Simulation summary

crystal	symmetry	case	expt.	method	result
orthorhombic CaTiO3	-	O-site As (5-fold site), 1 out of 24	-	DFT (r2SCAN)	unit cell dimension a 5.648 Å; cell length b 7.590 Å; c-axis lattice parameter 5.517 Å; average distance from the dopant site to its 2 nearest neighbors 2.366 Å; change in cell volume per atom 6.060 %
avogadrite (KBF4)	-	-	volume 13.90 Å³/atom (diffraction)	r²SCAN+rVV10	volume 12.9 Å³ per atom
Ti2NbCN2(110)	No. 107	film thickness 6.4 Å	-	DFT (PBEsol)	surface energy 1.63 J m⁻²
LaNiO3	No. 167	Ni-site vanadium, 1 out of 8	-	DFT (PBEsol)	spin polarization around the Fermi energy -8.01 %; total spin magnetic moment of the cell 3.349 μB; maximum local spin moment 0.774 μB